First-principles data

* CdLi2STe in #156, +4.5% equibiaxial strain in (0001), other strain components zero: GGA-PBEsol computed lowest direct band-gap energy E_dir 1.445 eV
* Eu5W2B6 in R-3m: PBE+U enthalpy of formation 0.0 eV atom⁻¹
* FeMnSi4 in #123: GGA-PBEsol magnetic moment per atom 0.1 μB/atom
* A-type O3Sc2: r²SCAN total energy with respect to the R-3c structure 91.02 meV per atom
* Mg2SrTe3 in #164: PET-OMat-S (machine-learned potential) minimum optical phonon frequency ω_min at the Γ point (imaginary modes negative) 44.35 cm⁻¹
* STeV in #24, constrained to the SnSTe lattice: GGA-PBEsol magnetic moment per atom 0.3 μB/atom
* ClKO4 in #137: GGA-PBEsol enthalpy of formation -0.7 eV atom⁻¹ [measured: ClKO4 (Pnma): formation enthalpy -432.75 kJ/mol (298 K)]
* C30H32N2O2 in P-1, at 3 GPa: r2SCAN+D3(BJ) mean atomic volume 7 Å3/atom [measured: C30H32N2O2 (P-1) at ambient pressure: volume 9.14 Å³/atom (293 K, diffraction)]
* Cd3STe2 in #44, (001) plane strained biaxially by -2%: DFT-LDA strain energy 3.635 meV per atom, mean in-plane stress (negative in compression) -0.973 GPa
* WRu8 in I4/mmm: GGA-PBEsol minimum optical phonon frequency ω_min at the Γ point (imaginary modes negative) 122.7 cm⁻¹
* Cu5W in #189: optB88-vdW (remark: doubtful: it includes the strain energy of another functional's geometry) enthalpy of formation 0.3 eV atom⁻¹
* Bi2SSb2Te5 in #10, (001) plane strained biaxially by +0.5%: B1WC computed band gap 0.6 eV
* O3Sr2V in #12: GGA-PBEsol a-axis length 5.850 angstrom, unit-cell parameter b 3.414 angstrom, lattice parameter c 8.193 angstrom, ρ_calc 5.564 g/cm³, mean distance to the closest neighbouring atom 2.346 angstrom, angle β between the conventional lattice vectors a and c 90.23 °
* L12 MnPt3 in Pm-3m: HSE (remark: doubtful: it includes the strain energy of another functional's geometry) enthalpy of formation -0.6 eV atom⁻¹
* In3Te4 in #166, +4.5% [11-20]/[0001] shear strain: DFT-LDA density of electronic states g(E) within roughly 0.2 eV on either side of the Fermi level 0.214 states/eV per atom
* Al6Co8InSi in #69, spin-polarized, FM: mBEEF magnetic moment per atom 0.2 μB/atom